When hexagonal tungsten nickel phosphide (WNiP) (space group P$\bar{6}$2m) is calculated with r²SCAN, the formation energy is -0.34 eV per atom.
We ran r²SCAN on orthorhombic Nb-Cu-Zn-Al compound Nb$_2$CuZn$_2$Al (space group Cmcm) and found that its shear modulus is 99 GPa and its Young's modulus is 248 GPa.
We ran r²SCAN on Si4O7Te (space group P-3m1) and found that its formation energy is -2.59 eV per atom.
When rhombohedral Sc$_2$Hf$_{10}$Ga$_4$C$_7$Br (space group R$\bar{3}$m) is calculated with r²SCAN, the shear modulus is 107 GPa and the Young's modulus is 259 GPa.
We ran r2SCAN+rVV10 on Zr2CuSi2PSe (space group P4/nmm) and found that its net magnetic moment is 0.00 μB per atom.
We ran DD-RSH-CAM with spin-orbit coupling on K9Hg5TlTe5 (space group I-4) and found that its calculated band gap is 1.88 eV.
We ran HSE06 on monoclinic silver zinc indium telluride (AgZnInTe$_3$) (space group Cm) and found that its calculated band gap is 1.02 eV.
When rhombohedral calcium yttrium telluride (CaY$_2$Te$_4$) (space group R$\bar{3}$m) is calculated with HSE06, the calculated band gap is 1.70 eV.
When a dilute solid solution of copper in tetragonal Fe-Co-Zn compound Fe$_3$Co$_4$Zn (space group P4/mmm) is calculated with r²SCAN, the heat of solution of Cu is 0.33 eV, the heat of solution of Cu at saturation is 0.48 eV, the change of volume by one atom of Cu is 2.2 Å³ and the excess of the heat at saturation over that from the element is 0.15 eV.
When cubic beryllium rhodium oxide (BeRh$_2$O$_4$) (space group Fd$\bar{3}$m) is calculated with HSE06, the volume is 9.4 Å³ per atom.
We ran r2SCAN+rVV10 on triclinic tin tantalum sulfide (SnTaS$_3$) (space group P$\bar{1}$) and found that its shear modulus is 20 GPa and its Young's modulus is 52 GPa.
We ran r²SCAN on a hydrogen interstitial defect (H$_{\mathrm{i}}$) in cubic lutetium zirconium carbide (Lu$_6$Zr$_{26}$C$_{31}$) (space group Pm$\bar{3}$m) and found that its binding energy of one added H atom is 1.50 eV, its volume that one added H atom takes up is -0.9 Å³ and its change of the cell's net moment with one H atom added is -0.87 μB.
We ran r2SCAN+D4 on orthorhombic CuScHfGe$_2$Se$_6$ (space group Pmn2$_1$) and found that its density is 5.63 g/cm³.
We ran r²SCAN on orthorhombic SrCaLaCu$_2$ZnSi$_3$ (space group Ama2) and found that its net magnetic moment is 0.00 μB per atom.
When cubic scandium germanide (Sc$_4$Ge$_3$) (space group I$\bar{4}$3d) is calculated with r2SCAN+rVV10, the bulk modulus is 90 GPa.
Measurements on InGa3N4 (alloy, P63mc) find a band gap of 2.55 eV (film, 105 nm, 295 K, optical transmission). We ran r²SCAN on InGa3N4 (space group Pmn21) and found that its calculated band gap is 1.54 eV.